Formula & Symmetry & System & Method & Remark & EA [eV] & lab value \\
\hline
monoclinic hafnium dioxide(001) slab & P2_1/c & film 5.3 angstroms in thickness & HSE06 & doubtful: a label or description may not fit the structure that was computed & 2.32 & HfO2 (phase not stated): electron affinity = 2.5 eV \\
Na5Cl3I2 & C2/m & (100) surface, 6.1 Å film & HSE06@PBE & - & 2.35 & - \\
cooperite (platinous sulfide) & - & (101)-oriented surface, film 9.0 angstroms in thickness & PBEsol & - & 5.12 & - \\
Al2CS(11-20) slab & R3m & film 6.9 angstroms in thickness & r2SCAN+D3(BJ) & - & 3.56 & - \\
GeS (germanium(II) sulfide) & - & ultrathin sheet & HSE06 & - & 2.92 & - \\
wurtzite magnesium telluride(10-10) slab & - & film 7.9 angstroms in thickness & PBEsol & - & 3.42 & - \\
CdHg2SeTe2(11-20) slab & P3m1 & film 6.9 angstroms in thickness & r²SCAN & - & 4.04 & - \\
GeSiO4 & P-421m & (100) surface, 4.3 Å film & PBEsol & - & 5.57 & - \\
monoclinic InSe & C2/m & sheet, 3 layers & PBEsol+D3(BJ) & - & 4.11 & InSe (layered, R3m): electron affinity = 4.45 eV (few layers) \\
c-boron nitride(110) slab & - & film 9.0 angstroms in thickness & LDA & - & 4.70 & BN (cubic, F-43m): electron affinity = -0.3 eV \\
As6GaIn5(010) slab & Cm & film 6.5 angstroms in thickness & LDA & - & 4.50 & - \\
HfZrO4 (hafnium zirconate) & Pmmn & (100)-oriented surface, film 5.4 angstroms in thickness & PBEsol & - & 2.15 & - \\